DFT results

Ba2Ta2O7 (Imma), +0.75% biaxial strain in the (010) plane
functional: r²SCAN
maximum distance from Ta to its first-shell neighbors: 2.042 angstrom
εzz (z normal to the (010) plane): -0.691 %

monoclinic Cd4 Mg1 O5 (Cm), at p = 5 GPa
functional: AM05
volume per atom: 14.9 Å^3/atom

LuSc6AlN8 (Pmm2)
functional: MACE-MPA-0 (machine-learned potential)
E_form: -1.81 eV/atom

tetragonal Al2 Ni1 Ru1 (P4/mmm), -1% isotropic strain within the (001) plane
functional: PBEsol
lattice parameter a: 2.942 angstrom
c-axis lattice parameter: 5.721 angstrom
mass density: 7.169 g/cm^3
⟨dNN⟩: 2.522 angstrom
d_min(Ru–first shell): 2.530 angstrom
maximum distance from Ru to its first-shell neighbors: 2.942 angstrom

FeCo2Pt (Pmm2), +1.6% uniaxial strain along [010]
functional: EAM (force field)
energy difference ΔE with respect to the unstrained lattice: 2.362 meV/atom
uniaxial stress (+ tensile, − compressive): 4.055 GPa

trigonal Re2 S1 Se2 Te1 (P3m1)
functional: LDA
remark: doubtful: it includes the strain energy of another functional's geometry
E_form: -0.12 eV/atom

monoclinic Mg1 Ni1 Se2 (Cm)
functional: PBE
DOS within ~0.4 eV of EF: 0.682 states/eV per atom
DOS spin polarization near EF: -15.17 %
maximum local spin moment: 0.640 μ_B

Bi4Se3S3, sheet
functional: PBE
remark: doubtful
electron affinity χ: 3.71 eV

tetragonal Hf1 O8 Ti3 (P-4m2)
functional: r²SCAN
E_form: -3.31 eV/atom

hexagonal C2 Si1 Sn1 (P6_3mc), +1.5% uniaxial deformation along [11-20]
functional: PBEsol
computed energy gap: 1.37 eV

orthorhombic Ge1 Si1 (Pmma), +2.4% equibiaxial strain in (100), other strain components zero
functional: PBEsol
⟨dNN⟩: 2.426 angstrom
d_min(Ge–first shell): 2.456 angstrom
maximum distance from Ge to its first-shell neighbors: 2.472 angstrom

FeCrO4 (ferrous chromate), nanosheet, in-plane uniaxial ε = -1.5%, ⊥ shortest lattice translation
functional: PBE
DOS within ~0.2 eV of EF: 0.988 states/eV per atom
DOS spin polarization near EF: -13.90 %
maximum local spin moment: 2.086 μ_B
energy difference ΔE with respect to the unstrained lattice: 1.259 meV/atom
2D uniaxial stress σ (positive in tension): -1.394 N/m

hexagonal MnTe (manganese monotelluride) (P6_3/mmc), sheared by +6.75% between the [11-20] and [0001] axes
functional: PBEsol
computed energy gap: 0.00 eV
experimental value: unstrained MnTe (P63/mmc): band gap = 1.27 eV

tetragonal Nb1 Ta1 (P4/nmm), P4/nmm-ordered, unlike-pair fraction 25%
functional: PBE
volume per atom: 18.2 Å^3/atom

B2 IrAl (Pm-3m)
functional: PBE
B0: 230 GPa

vacancy-ordered double perovskite caesium hafnium chloride
functional: r²SCAN
Voigt–Reuss–Hill shear modulus: 6.34 GPa
E_Hill: 16.12 GPa
elastic constant C11: 18.27 GPa
elastic constant C12: 8.47 GPa
elastic constant C44: 7.54 GPa